Computed values

Formula & Symmetry & Case & Functional & Remark & Result & measured \\
\hline
S1 Se1 Zn2(100) surface & Pmn2$_1$, No. 31 & slab thickness = 7.8 Å & GGA-PBEsol & - & γ$_{surf}$ 0.40 J/m2 & - \\
Ge1 Si1 & Cmc2$_1$, No. 36 & - & r²SCAN & - & highest Γ-point phonon frequency of the simulation cell 415.3 cm⁻¹; mixing energy relative to Ge and Si in the P63/mmc structure 21.71 meV per atom & - \\
As2 Pt1 & Pa$\bar{3}$, No. 205 & palladium incorporated on the platinum sublattice (PdPt), on 1 of 8 sublattice sites & r²SCAN & - & lattice constant a 6.010 Å; avg. dopant–NN distance (6 neighbors) 2.511 Å; change in average atomic volume 0.095 % & - \\
Sb2 Se2 Te1 & R$\bar{3}$m, No. 166 & bismuth incorporated on the tellurium sublattice (BiTe), on 1 of 7 sublattice sites & revPBE+D3(BJ) & doubtful: it includes the strain energy of another functional's geometry & substitution energy 0.99 eV & - \\
N1 Nb1 Ta1 & P31m, No. 157 & carbon incorporated on the nitrogen sublattice (CN) (site 1 of 2), on 1 of 9 sublattice sites & r²SCAN & - & lattice constant a 5.310 Å; lattice parameter c 4.956 Å; avg. dopant–NN distance (6 neighbors) 2.170 Å; change in average atomic volume 0.338 % & - \\
Li1 N1 O3 & R$\bar{3}$c, No. 167 & - & GGA-PBE & - & ΔE$_f$ -0.98 eV per atom & formation enthalpy -115.47 kcal/mol (298 K) \\
demicheleite-(I) (BiSI) & - & (010) facet, slab thickness = 4.2 Å & BLYP & - & CBM depth below vacuum 3.67 eV & BiSI (Pnma): electron affinity 4.3 eV (film, nanostructure, UPS ionisation energy minus optical gap) \\
Al1 Mg1 Pt2 & P2$_1$, No. 4 & - & rev-vdW-DF2 & doubtful: it includes the strain energy of another functional's geometry & ΔE$_f$ -0.83 eV per atom & - \\
IrO2 & P42/mnm & neutral O vacancy, 24-atom cell, Ir-rich & PET-OMAD-S (machine-learned potential) & - & formation energy 2.44 eV & - \\
CoNiRuSi6 & Imm2 & - & GGA-PBE & - & N(E) within ~0.4 eV of E$_F$ 0.361 states/eV per atom & - \\
Cr1 N2 Nb1 & P3m1, No. 156 & - & GGA-PBEsol & - & net magnetization 0.31 μB/atom & - \\
Sr2HfO4 & Pbam & (010) surface, 10.3 Å film & GGA-PBE & doubtful & calculated smallest valence-to-conduction band gap at the same k-point 2.898 eV & - \\
C5 Si3 & P$\bar{4}$3m, No. 215 & aluminum incorporated on the carbon sublattice (AlC) (next to 1 C), on 1 of 40 sublattice sites & LDA & doubtful: the moment doesn't fit the electron count, so bands are partly filled on this k-mesh & total magnetic moment per cell 0.777 μ_B; maximum site-projected spin moment 0.071 μ_B & - \\
EuTe & Fm-3m & (001) surface, 15.9 Å film & LDA & - & maximum site-projected spin moment 6.803 μ_B & - \\
Ge2 Mo1 Si4 W2(100) surface & Fmm2, No. 42 & slab thickness = 4.6 Å & r2SCAN+SOC & doubtful: it includes the strain energy of another functional's geometry & γ$_{surf}$ 2.00 J/m2 & - \\
N2 Si1 Zn1 & P3m1, No. 156 & - & GGA-PBE & - & electron effective mass 0.21 m_0 & - \\
Co2 Ga3 Ir1 & P4/mmm, No. 123 & neutral gallium vacancy (VGa) (next to 8 Co and 6 Ga), relative to the pure elements, supercell of 24 atoms & SevenNet-0 (machine-learned potential) & - & formation energy 1.72 eV & - \\
Sb2 Se1 Te2 & Pm, No. 6 & freestanding sheet, thickness of 2 layers & LDA & doubtful & E$_{vac}$ − E$_{VBM}$ 4.97 eV & - \\
wurtzite MgO & P63mc & (11-20) surface, 6.6 Å film & HSE06+D3(BJ) & - & E$_{vac}$ − E$_{VBM}$ 6.77 eV & MgO (Fm-3m): ionisation energy 6.7 eV (MIES) \\
D03 Fe$_3$Al & - & - & r²SCAN & - & N(E) within ~0.4 eV of E$_F$ 0.767 states/eV per atom; spin polarisation near the Fermi level -53.72 %; maximum site-projected spin moment 2.503 μ_B & ordered moment 2.14 μB (ordered bcc, for Fe, Fe site with eight Fe neighbours) \\
Ge1 Si3 & C2, No. 5 & - & r²SCAN & - & mean interatomic distance between germanium and its 4 nearest neighbouring atoms 2.420 Å; mean interatomic distance between silicon and its 4 nearest neighbouring atoms 2.397 Å & - \\
Al2 Be1 Ni3(010) surface & Cmmm, No. 65 & slab thickness = 6.0 Å & GGA-PBE & - & mean distance to the closest neighbouring atom 2.344 Å; slab thickness between the outermost nuclei 4.176 Å; smallest interatomic separation 2.232 Å & - \\
Cd1 Mo1 O6 Te1 & P$\bar{4}$2$_1$m, No. 113 & freestanding sheet, 1-layer & SCAN & doubtful: it includes the strain energy of another functional's geometry & ΔE$_f$ -1.67 eV per atom & - \\
As2 Cl2 S1 Se1 & P2$_1$/m, No. 11 & - & LDA & - & electron effective mass 0.41 m_0 & - \\
α-Ge$_3$N$_4$ & - & neutral nitrogen vacancy (VN) (site 2 of 4), N-rich case, periodic cell with 28 atoms & PET-OMat-S (machine-learned potential) & - & formation energy 2.38 eV & - \\
Ge1 O4 Sn1 & Cmmm, No. 65 & - & SevenNet-l3i5 (machine-learned potential) & - & Voigt–Reuss–Hill shear modulus 100.6 GPa; Hill-averaged Young's modulus 256.6 GPa & - \\
Au1 Bi1 Te4 & P2/m, No. 10 & - & GGA-PBE & doubtful: it includes the strain energy of another functional's geometry & ΔE$_f$ -0.01 eV per atom & - \\
Al1 Ga2 N3 & Immm, No. 71 & - & GGA-PBEsol & - & calculated widest DOS gap near the Fermi level E$_F$ 1.282 eV; calculated energy gap between occupied and unoccupied states 1.282 eV & Al1 Ga2 N3 (alloy, P63mc): band gap 4.09 eV (film, photoluminescence peak) \\
Co12 Li1 Mg1 P8 & P$\bar{6}$m2, No. 187 & - & GGA-PBE & - & N(E) within ~0.4 eV of E$_F$ 0.593 states/eV per atom; MgCo$_6$P$_4$–LiCo$_6$P$_4$ mixing energy (P$\bar{6}$m2 endmembers as reference) -1.295 meV per atom & - \\
chalcopyrite BeSiN$_2$ & - & oxygen incorporated on the nitrogen sublattice (ON), on 1 of 16 sublattice sites & GGA-PBEsol & - & lattice constant a 4.050 Å; lattice parameter c 8.136 Å; avg. dopant–NN distance (4 neighbors) 1.853 Å; change in average atomic volume -0.011 % & - \\
Cu2Sb & P4/nmm & (100) surface, 10.1 Å film & GGA-PBEsol & doubtful: it includes the strain energy of another functional's geometry & γ$_{surf}$ 0.97 J/m2 & - \\
KPd2O3 & R-3m & Ba substituting for K, 1 in 8 & HSEsol & - & calculated energy gap between occupied and unoccupied states 1.095 eV; total magnetic moment per cell 1 μ_B; maximum site-projected spin moment 0.564 μ_B & - \\